Simulation summary

According to GGA-PBE, NbTaO5 (Cm, no. 8) (under biaxial strain of -0.75% in the (001) plane) has a mean atomic volume of 18.2 A^3/atom.
At the GGA-PBE level, rock-salt titanium(III) nitride (Fm-3m, no. 225) (+1.5% equibiaxial strain in (001), other strain components zero) shows a density of electronic states g(E) within roughly 0.2 eV on either side of the Fermi level of 0.448 states/eV per atom, an average vF of 6.712 10⁵ m/s, an E_strain of 8.548 meV per atom and an average of the two in-plane principal stresses (tension taken as positive) of 9.515 GPa.
At the GGA-PBE level, hafnium dioxide (Pbca, no. 61) (+2.4% equibiaxial strain in (001), other strain components zero) (remark: doubtful) shows an E_strain of 20.11 meV per atom.
According to PET-OMAD-S (machine-learned potential), ordered ZnTe0.25Se0.75 (P-43m, no. 215) has a min. optical phonon freq. at Γ (imag. as negative) of 60.49 cm-1.
At the GGA-PBE level, Sr3LiSbO6 (R-3c, no. 167) shows a volumetric mass density of 5.078 g/cm^3, a mean nearest-neighbor separation of 2.172 Å, an a-axis lattice constant of 9.879 Å, a c of 11.32 Å and a ⟨d⟩ from the Sb site to its 6 NNs of 2.023 Å.
According to GGA-PBE, Au2ZnSb2 (I4/mmm, no. 139) has a heat of formation of 0.16 eV per atom.
According to PET-OMat-S (machine-learned potential), Ga2InN2Sb (Imm2, no. 44) has a Hill-averaged shear modulus GH of 38.13 GPa, a Young's modulus (Voigt–Reuss–Hill average) of 98.31 GPa, a ν (Hill average) of 0.289, a polycrystalline P-wave velocity of 4.517 km s⁻¹, a transverse elastic wave velocity in the polycrystal of 2.461 km s⁻¹ and an elastic Debye temperature θD of 313.2 K.
According to GGA-PBEsol, rutile-type silicon(IV) oxide has an energy relative to the P3221 phase of 59.09 meV per atom.
According to PBE0, gallium(III) antimonide-I has a computed band-gap energy of 1.06 eV. Measurements on GaSb (F-43m) find a band gap of 0.72 eV (zinc blende, 300 K, optical absorption).
According to PBE+U, V3NiCaO10 (P-1, no. 2) has a mean atomic volume of 13.1 A^3/atom.
According to GGA-PBE, TaTiSi4 (Amm2, no. 38) (+1.5% equibiaxial strain in (001), other strain components zero) has a density of electronic states g(E) within roughly 0.2 eV on either side of the Fermi level of 0.451 states/eV per atom.
According to GGA-PBEsol, AlInO3 (R3c, no. 161) (+2% strain applied along the [1-100] axis) has an a-axis lattice constant of 5.221 Å, a c of 13.32 Å, a volumetric mass density of 6.099 g/cm^3, a mean nearest-neighbor separation of 1.940 Å, a shortest bond length from Al to its first coordination sphere of 1.888 Å and a longest Al bond length in the first coordination shell of 2.022 Å.
According to GGA-PBE, SnSi3O8 (Cmmm) (on the lattice of GeSi3O8) has an electron effective mass of 0.40 m0.
According to GGA-PBEsol, Bi2Ca4O (I4/mmm, no. 139) (+1.5% strain applied along the [001] axis) has a min. optical phonon freq. at Γ (imag. as negative) of -41.19 cm-1.
At the GGA-PBEsol level, FePt2Mn (P4/mmm) (remark: not the ground state) shows a mean atomic volume of 13.6 A^3/atom.
At the PET-OMAD-S (machine-learned potential) level, CdZnO2 (P3m1) (-0.75% biaxial strain in the (0001) plane) shows an E_strain of 0.731 meV per atom and an average of the two in-plane principal stresses (tension taken as positive) of -1.115 GPa.